DFT results

Q: What does rVV10 give for Bi2Sb2S3Te3 (space group R-3m) (remark: without LO-TO splitting)?
A: The maximum zone-center phonon frequency (no LO-TO splitting) is 226 cm⁻¹.

Q: What does rMS-RPBEl give for Mg4SiSn (space group P4/mmm)?
A: The atomic volume is 24 Å³/atom.

Q: What does r2SCAN+rVV10 give for Al2In4PSb5 (space group P3m1, No. 156)?
A: The formation energy per atom is -0.2 eV atom⁻¹.

Task: estimate the PBEsol0+SOC result for Cd2O7Zn5 (space group R3m, No. 160).
Answer: computed VBM–CBM gap 1.6 eV

Q: What does HLE17 give for Ga2Al2P3Sb (space group R3m)?
A: The electron band mass is 0.14 m_e.

Task: estimate the RPA@r2SCAN result for NaLiZnS2 (space group P3m1).
Answer: formation energy per atom -1.4 eV atom⁻¹

Q: What does SOGGA give for Al2WZn (space group I-4m2, No. 119) (-2% biaxial strain in the (001) plane) (remark: without LO-TO splitting)?
A: The maximum zone-center phonon frequency (no LO-TO splitting) is 401 cm⁻¹.

Q: What does r2SCAN give for La6MoO12 (space group R-3, No. 148) (+1.5% biaxial strain in the (10-10) plane) (remark: without LO-TO splitting)?
A: The maximum zone-center phonon frequency (no LO-TO splitting) is 709 cm⁻¹.

Task: estimate the HSE06 result for Cu3Mo (space group P4/mmm, No. 123).
Answer: average DOS within approximately ±0.2 eV of the Fermi level 0.349 states/eV per atom and average v_F 6.466 10⁵ m/s

Q: What does PBEsol give for Ga2LiRbS4 (space group I-4, No. 82) (+3% biaxial strain in the (100) plane)?
A: The min. optical phonon freq. at Γ (imag. as negative) is 41.96 cm⁻¹.

Q: What does HSE06 give for MgZnO2 (space group P-3m1) (+1% uniaxial strain along [0001], other dimensions held)?
A: The computed VBM–CBM gap is 3.6 eV.
Measurements on MgZnO2 (alloy, P63mc) find a band gap of 4.5 eV (film).

Task: estimate the PET-OMat-S+D3(BJ) (machine-learned potential) result for Cl6CuNa2Rh (space group R3, No. 146) (remark: doubtful: it relaxed to a cell whose proportions differ from the given one's by over 8%).
Answer: atomic volume 22 Å³/atom

Q: What does r2SCAN+D4 give for GaIn3Mg2O8 (space group R-3m, No. 166) (remark: without LO-TO splitting)?
A: The maximum zone-center phonon frequency (no LO-TO splitting) is 633 cm⁻¹.

Task: estimate the LDA+SOC result for CoMo3 (space group Pm-3n, No. 223) (on the lattice of Mo3Al).
Answer: net spin moment 0.3 μB/atom

Task: estimate the PET-OMat-S (machine-learned potential) result for RbTe4TlY2 (space group P-6m2, No. 187).
Answer: atomic volume 37 Å³/atom

Q: What does PBEsol give for zincblende MgTe (on the lattice of MnTe)?
A: The computed direct band gap is 2.769 eV.
Experimentally, unstrained MgTe (F-43m) has a band gap of 3.5 eV (quoted in the Experimental column of Table 1).